compound	symmetry	system	measured	theory	remark	result
cubic PbVO3	Pm-3m	-	-	r²SCAN+rVV10	doubtful	largest spin moment on one atom 1.059 μB
MnNbF7	P21/m	-	-	PBE+U	-	largest spin moment on one atom 4.690 μB
Ca2RuO4	I4/mmm	-	Ca2RuO4 (Pbca): ordered moment = 1.3 μB (for Ru, by neutron diffraction, on a powder)	PBE	doubtful	largest spin moment on one atom 0.191 μB
MoSTe$_{3}$V	P3m1	keeping the WMoSTe$_{3}$ lattice	-	r²SCAN	-	largest spin moment on one atom 1.181 μB
NiO	R-3m	-	ordered moment = 1.8 μB (NaCl type, rhombohedrally distorted, for Ni)	optB88-vdW+U	-	largest spin moment on one atom 1.694 μB
CoMn	R-3m	+1.2% shear strain between [11-20] and [0001]	-	LDA (VWN)	doubtful	largest spin moment on one atom 0.000 μB
Co$_{2}$Fe$_{3}$O$_{5}$	R-3m	-0.5% [0001] uniaxial strain	-	PBEsol	-	largest spin moment on one atom 3.486 μB
cubic perovskite F$_{3}$KNi	-	-1.2% [110] uniaxial strain	unstrained F3KNi (perovskite, Pm-3m): ordered moment = 2.2 μB (for Ni)	mBJ	-	largest spin moment on one atom 1.851 μB
Mn2Rh3C4	P63/mmc	-	-	PBE	-	largest spin moment on one atom 0.000 μB
BaSr4V5O15	P4/mmm	-	-	r²SCAN	-	largest spin moment on one atom 1.180 μB
Ca$_{2}$Ni$_{2}$Pb$_{6}$Zn	Cmcm	-	-	PBE	-	largest spin moment on one atom 0.000 μB
Mn$_{2}$SeTe	P-6m2	biaxial ε$_{∥}$ = +0.8%, (0001) plane	-	PBE	-	largest spin moment on one atom 3.902 μB; energy relative to the unstrained cell 0.430 meV/atom; mean in-plane stress, positive in tension 0.683 GPa
AlFeLa$_{2}$O$_{6}$	P4/mmm	at 10 gigapascals	-	vdW-DF-cx	doubtful	largest spin moment on one atom 2.128 μB
MgMn$_{7}$O$_{8}$	Cm	-	-	PBE+U	-	largest spin moment on one atom 4.550 μB
Al$_{2}$LaO$_{6}$Ti	I-42m	at 1.5 gigapascals	-	PBE+U	-	largest spin moment on one atom 0.903 μB
I$_{6}$O$_{18}$Rb$_{2}$V	P-1	-	-	r²SCAN	-	largest spin moment on one atom 0.990 μB